Simulation summary

| formula | space group | theory | result | experiment |
|---|---|---|---|---|
| CdPd2Ca2(100) surface | P4/mbm | r2SCAN+rVV10 | surface energy γ 1.05 J m⁻² | - |
| Ga3Nb2Zr3B(21-30) surface | P63/mcm | r²SCAN | work function φ 4.49 eV | - |
| GaAs doped to 10^15.4 cm⁻³ with beryllium and grown at 480 °C with the anion chemical potential a fraction 0.8 of the way from the anion-poor to the anion-rich limit | - | VASP (PBEsol) | log10 of the free hole concentration p in cm⁻³ 16.42; log10 dopant solubility [cm^-3] 20.40; dopant supersaturation -1.15 eV | - |
| Hg4Se3S5O28 | P1 | HSE06+D3 | calculated bandgap energy 3.95 eV | - |
| LiTlP2S6 | P312 | optB86b-vdW | mean atomic volume 21.5 Å3/atom | - |
| AcAuSb | P63/mmc | r²SCAN | mean atomic volume 29.3 Å3/atom | - |
| GeSe(10-13) surface | P63mc | band alignment in G0W0 (on r2SCAN's bands) | IP (G0W0) 6.26 eV; G0W0 electron affinity of the most stable surface 4.01 eV | GeSe (Pnma): electron affinity = 4.27 eV (ionisation energy less the band gap); GeSe (orthorhombic (GeS-type, Pnma)): ionisation energy = 5.47 eV (photoemission) |
| ThNF | F-43m | r²SCAN | ΔH_f -3.04 eV per atom | - |